First-principles data

formula; space group; system; functional; remark; result; measured
Nb₂W₂S₃Se₅; No. 6; iodine dopant on a selenium site (ISe) (site 1 of 5), 1 in 10; r2SCAN+D3(BJ); -; electronic DOS in a window of about ±0.4 eV centered on the Fermi energy 0.354 states/eV per atom; -
Ba₂AuCu; No. 38; neutral vacant gold site (VAu), 24-atom cell, from the pure elements; r2SCAN meta-GGA; -; defect formation enthalpy ΔHf 1.87 eV; -
Sc₄CS₃; No. 65; -; PET-OMAD-S (machine-learned potential); -; average volume per atom 16.0 Å3/atom; -
Y₂PtTe (112̄0) surface; No. 160; 8.3 Å film; HSE06 hybrid DFT; doubtful: it includes the strain energy of another functional's geometry; surface formation energy 0.98 J m⁻²; -
CuAgHfP₂; No. 8; -; HSE03; -; theoretical band gap Eg 0.00 eV; -
Ca₃PtNi₈; No. 166; strontium dopant on a calcium site (SrCa) (20-fold site), 1 in 9; r2SCAN+rVV10; doubtful: it includes the strain energy of another functional's geometry; substitution energy 0.57 eV; -
CaMg₆In₄; No. 187; -; r2SCAN+SOC; -; electronic DOS in a window of about ±0.4 eV centered on the Fermi energy 0.342 states/eV per atom; -
CsCl-type TiRu; -; scandium dopant on a ruthenium site (ScRu), 25% Sc; WC+SOC; -; electronic DOS in a window of about ±0.4 eV centered on the Fermi energy 0.964 states/eV per atom; -
rock-salt gallium mononitride; No. 225; aluminum dopant on a gallium site (AlGa), 12.5% Al; mBJ; -; "theoretical widest band gap in the vicinity of the Fermi level 2.495 eV; theoretical energy of the lowest unoccupied state relative to the highest occupied state 2.495 eV"; undoped GaN (P63mc): band gap 3.5 eV (bulk)
A15 triniobium germanide; No. 223; gold dopant on a germanium site (AuGe), 1 in 8; DFT (PBEsol); -; electronic DOS in a window of about ±0.4 eV centered on the Fermi energy 1.055 states/eV per atom; -
FeCoNi₂ (112̄0) surface; No. 164; 7.4 Å film; EV93; -; magnetic moment per atom 1.48 μB/atom; -
CeGa₂; No. 191; -; vdW-DF2; -; magnetic moment per atom 0.26 μB/atom; saturation moment per atom 0.4667 μB
RaSb₂O₆ (101̄1) surface; No. 162; 11.0 Å film; DFT (PBEsol); doubtful: the cell isn't fully relaxed; theoretical Eg^dir 2.365 eV; -
Sr₆PdNi; No. 163; neutral nickel-on-palladium antisite defect (NiPd), 32-atom cell, from the pure elements; rMS-RPBEl; doubtful: it includes the strain energy of another functional's geometry; defect formation enthalpy ΔHf 1.40 eV; -
CsCl-type VRu (110) surface; -; 4.2 Å film; SOGGA; -; electronic DOS in a window of about ±0.2 eV centered on the Fermi energy 1.147 states/eV per atom; -
α-cristobalite germanium(IV) oxide; -; selenium dopant on an oxygen site (SeO), 1 in 16; r2SCAN+rVV10; -; substitution energy 3.04 eV; -